Formula	Space group	Case	Method	Remark	Result	observed
HfZrSi2O8	I-4m2	-	PBE	-	harmonic average of the effective mass of holes over crystal directions 2.314 m₀	-
wurtzite CdTe	P6_3mc	-	LDA	-	harmonic average of the effective mass of holes over crystal directions 0.143 m₀	CdTe (F-43m): hole mass = 0.72 mₑ (of the heavy hole)
ordered Sn0.5Si0.5O2	P2_1	+0.75% uniaxial strain parallel to [001]	PBEsol	doubtful	harmonic average of the effective mass of holes over crystal directions 5.162 m₀	-
ordered MoSe1.5Te0.5	P-3m1	-	GLLB-SC	-	harmonic average of the effective mass of holes over crystal directions 1.046 m₀	-
ZnCdSSe	R3m	-	WC	-	harmonic average of the effective mass of holes over crystal directions 0.234 m₀	-
Cu2PbO2	C2/c	+4.5% [100]/[010] shear strain	LDA	doubtful	harmonic average of the effective mass of holes over crystal directions 0.821 m₀	-
orthorhombic tridymite (SiO2)	C2221	-	GLLB-SC	doubtful	harmonic average of the effective mass of holes over crystal directions 2.630 m₀	-
InGa5P6	Cm	-	PBEsol	-	harmonic average of the effective mass of holes over crystal directions 0.249 m₀	-
Si2GeN4	P21/m	+2% uniaxial strain along [010], other dimensions held	GFN1-xTB (tight binding)	-	harmonic average of the effective mass of holes over crystal directions 2.043 m₀; total energy per atom referenced to zero strain 4.865 meV per atom; tension-positive uniaxial stress 6.524 GPa	-
ordered InTe0.5Se0.5	-	2D sheet	LDA	-	harmonic average of the effective mass of holes over crystal directions 0.204 m₀; average in-plane Young's modulus of the sheet 48.06 N/m	-
La3ScO6	R3	-	PBE	doubtful	harmonic average of the effective mass of holes over crystal directions 2.684 m₀	-
ordered Cd0.25Zn0.75O	Amm2	-0.5% (001) biaxial strain	PBE	doubtful: the gap is so narrow that the bands may be inverted	harmonic average of the effective mass of holes over crystal directions 0.162 m₀	-
cubic LaAlO3	Pm-3m	-	PBE	doubtful	harmonic average of the effective mass of holes over crystal directions 0.917 m₀	-
H2CdSiO4	Pm	-	PBEsol	-	harmonic average of the effective mass of holes over crystal directions 1.264 m₀	-
SiGeO4	P21	-	PW91	doubtful	harmonic average of the effective mass of holes over crystal directions 3.266 m₀	-
C3Si2	R3m	+0.5% (0001) biaxial strain	PBEsol	doubtful: the gap is so narrow that the bands may be inverted	harmonic average of the effective mass of holes over crystal directions 0.632 m₀	-
In3GaAl2N6	Cm	+1.2% (001) biaxial strain	PBEsol	-	harmonic average of the effective mass of holes over crystal directions 0.361 m₀; total energy per atom referenced to zero strain 2.981 meV per atom; mean in-plane stress σ∥ (positive = tensile) 3.132 GPa	-
YTaO4	P-4m2	-	PBEsol	-	harmonic average of the effective mass of holes over crystal directions 1.335 m₀	-
Ga4TeSe2S	P3m1	-	PBE+D3(BJ)	-	harmonic average of the effective mass of holes over crystal directions 0.261 m₀	-
Bi4S3Te3	R3m	-1% uniaxial strain along [1-100]	PBE+D3(BJ)	-	harmonic average of the effective mass of holes over crystal directions 0.411 m₀; total energy per atom referenced to zero strain 0.564 meV per atom; tension-positive uniaxial stress -0.611 GPa	-
BiSb3Se4Te2	Pm	+1.5% (001) biaxial strain	PBE+D3(BJ)	doubtful: the gap is so narrow that the bands may be inverted	harmonic average of the effective mass of holes over crystal directions 0.107 m₀	-
ordered Mg0.375Zn0.625O	P3m1	+1% uniaxial strain parallel to [1-100]	PBE	-	harmonic average of the effective mass of holes over crystal directions 0.854 m₀; total energy per atom referenced to zero strain 0.499 meV per atom; tension-positive uniaxial stress 1.284 GPa	-
YLuTa2O8	P2	-	SCAN	-	harmonic average of the effective mass of holes over crystal directions 1.810 m₀	-
NaTlO	P6_3mc	-	LDA	-	harmonic average of the effective mass of holes over crystal directions 1.523 m₀	-
Ag2H6SeSO10	P1	-	r2SCAN	doubtful	harmonic average of the effective mass of holes over crystal directions 4.213 m₀	-
ordered AlAs0.4Sb0.6	I-4m2	-	PBEsol	-	harmonic average of the effective mass of holes over crystal directions 0.185 m₀; shear modulus (VRH average) 32.04 GPa; E_Hill 81.58 GPa; C11 109.2 GPa; C12 25.90 GPa	-
MgCl2	P4_2/mnm	-	WC	-	harmonic average of the effective mass of holes over crystal directions 1.459 m₀	-
KTlBr2	P-3m1	-	PBE	-	harmonic average of the effective mass of holes over crystal directions 1.243 m₀; shear modulus (VRH average) 6.43 GPa; E_Hill 16.84 GPa; C11 20.22 GPa; C12 11.27 GPa	-
Hf3ZrO8	P-4m2	-	PBE	doubtful	harmonic average of the effective mass of holes over crystal directions 1.258 m₀	-
LiBaLaTeO6	F-43m	pressure: 4 GPa	PBEsol	doubtful	harmonic average of the effective mass of holes over crystal directions 1.196 m₀	-
Si2CO6	C2	-1.2% uniaxial strain parallel to [010]	PBE	-	harmonic average of the effective mass of holes over crystal directions 2.784 m₀	-
tetragonal K2SnCl6	P4/mnc	-	rSCAN	doubtful	harmonic average of the effective mass of holes over crystal directions 1.569 m₀	-